Simulation summary

optB88-vdW run on ordered Hf₀.₅Zr₁.₅Hg (space group No. 99) finished: volume = 22 Å³ per atom
r2SCAN+SOC run on Ti₃MoAl₂ (space group No. 164) finished: density of states within about 0.2 eV of the Fermi level = 0.396 states/eV per atom
SCAN run on LiVOsSn (space group F-43m) finished: computed smallest direct gap = 1.023 eV
PET-OMat-S (machine-learned potential) run on PdInSn (space group No. 46) (remark: without LO-TO splitting) finished: highest zone-center phonon frequency = 170 cm⁻¹
PBEsol+SOC run on Ti3Ag (space group P63/mmc) (remark: doubtful: it includes the strain energy of another functional's geometry) finished: energy of mixing from Ti and Ag in the P63/mmc structure = 82.87 meV/atom
MACE-MPA-0 (machine-learned potential) run on NbB₂ (niobium diboride) (space group No. 141) finished: volume = 9 Å³ per atom
DFT (PBEsol) run on TaW2MoP4 (space group C2) finished: resistivity at 300 K = 17 μΩ cm
DFT (PBEsol) run on SrPtF (space group No. 166) (remark: without LO-TO splitting) finished: highest zone-center phonon frequency = 278 cm⁻¹
PET-OMat-S (machine-learned potential) run on GeSi2C3 (space group Cm), +2% biaxial strain in the (001) plane finished: volume = 12 Å³ per atom
HSE06 hybrid DFT run on L12 ZrRh₃, (111)-plane biaxial strain: +1.2% finished: volume = 15 Å³ per atom [experiment: unstrained ZrRh3 (Pm-3m): volume 15.06 Å³/atom (diffraction)]
DFT (PBEsol) run on ordered Mg₀.₅Cd₀.₂₅Hg₀.₂₅Se (space group No. 6), (100)-plane biaxial strain: +1.5% finished: computed band gap = 0.8 eV
PET-OMat-S+D3(BJ) (machine-learned potential) run on CsCaIrH₆ (space group No. 216) finished: formation energy = -0.4 eV per atom
HSE06 hybrid DFT run on CsK₂Co₃Se₆ (space group No. 12) finished: computed band gap = 1.5 eV
r2SCAN meta-GGA run on Lu2ScBiO6 (space group R3) finished: static dielectric constant = 27
vdW-DF-cx run on CdZn2S3 (space group I-4m2) finished: volume = 22 Å³ per atom
rVV10 run on CuSnS₃ (space group No. 148), -2.25% axial strain in the [0001] direction (remark: without LO-TO splitting) finished: highest zone-center phonon frequency = 320 cm⁻¹
MS-PBEl run on ZrPbO₄ (space group No. 88) finished: mean electron effective mass = 0.39 electron masses
r2SCAN meta-GGA run on CrCo3 (space group Pm-3m) (remark: without LO-TO splitting) finished: highest zone-center phonon frequency = 272 cm⁻¹
DFT (PBEsol) run on NbMo₃CN₃ (space group No. 156) finished: volume = 10 Å³ per atom
r2SCAN meta-GGA run on Na2La2SeS3 (space group Cm) finished: mean electronic relative permittivity = 4.896, long-wavelength refractive index (mean over directions) = 2.213
r2SCAN meta-GGA run on ordered Sn₀.₅Ge₀.₂₅Si₀.₂₅O₂ (space group No. 44) finished: computed band gap = 2.6 eV
PET-MAD-S 1.6 (machine-learned potential) run on Cs₂H₂SSe (space group No. 6) finished: volume = 32 Å³ per atom
HSE06 hybrid DFT run on VRu₃ (space group No. 221) finished: volume = 13 Å³ per atom
PBEsol+U run on CeIrSi₃ (space group No. 107) finished: volume = 17 Å³ per atom